Simulation summary

formula  symmetry  case  method  result  measured
hexagonal GaNi  P6/mmm, #191  -  the RPA on formation and cohesion (on PBEsol's orbitals)  formation energy from exact exchange plus RPA correlation (EXX+RPA) -0.40 eV atom⁻¹  GaNi (Pm-3m): formation enthalpy -89.81 kJ/mol, or -0.4654 eV/atom (powder, 298 K, direct synthesis calorimetry)
tetragonal hafnium germanate  I4₁/a, #88  -  r²SCANh  net magnetic moment μ 0.00 Bohr magnetons per atom  -
alpha-cristobalite germanium dioxide  -  -  r2SCAN  cell volume per atom 14.7 Å³ per atom  GeO2 (P42/mnm): volume 9.22 Å³/atom (diffraction)
cubic Al₃BrNa₄O₁₂Si₃  P4̄3n, #218  -  r2SCAN  density 2.47 g cm⁻³; formation energy with respect to competing phases -23 meV atom⁻¹; cohesive energy (E_coh) 5.70 eV atom⁻¹  -
rhombohedral AlCu₄Li₃Si₂  R3̄m, #166  -  a learned potential, on a structure that the potential relaxed and DFT didn't  volume of the MLFF-optimized structure without DFT optimization 12.44 Å³ per atom; MLIP formation energy (MLIP-relaxed structure, no DFT relaxation) -0.158 eV atom⁻¹; ΔE_MLIP vs. competing phases (MLIP-relaxed, not DFT-relaxed) 65 meV atom⁻¹  -
hexagonal As₄BrO₆Tl  P6/mmm, #191  -  rev-vdW-DF2  ΔE_f -1.20 eV atom⁻¹  -
orthorhombic F₃Gd₂N  Pmc2₁, #26  -  r2SCAN  ΔE_f -3.45 eV atom⁻¹  -
orthorhombic AgLiMnS₂  Fdd2, #43  -  BEEF-vdW  cell volume per atom 19.8 Å³ per atom  -
rhombohedral CoF₆Mg  R3̄, #148  -  r²SCAN+U  maximum magnetic moment on an individual atom 0.88 Bohr magnetons; saturation magnetisation μ_0M_s 0.00 T; energy by which FM order is favored over the best competing order 0.0 meV per magnetic atom  -
orthorhombic sodium hydroxide  Pbcm, #57  pH: 7  a Pourbaix diagram (r²SCAN+rVV10, with tabulated energies of ions and oxides)  energy above the Pourbaix hull at pH = 7 and E = 1.23 V 0.39 eV atom⁻¹; fraction of non-O, non-H atoms dissolved or released as gas at pH 7 and 1.23 V 100 %; volume ratio of oxygen-containing solid products to the parent phase at pH 7 and 1.23 V 0.0  -
Li2BiO2I  Amm2  -  r²SCAN+rVV10  ΔE_f -1.53 eV atom⁻¹  -
Cu3Nb2O8  P-1  -  HSE06  calculated band-gap energy 3.26 eV  Cu3Nb2O8 (P-1): band gap 2.5 eV (film, 145 nm, 295 K, UV-vis absorption edge)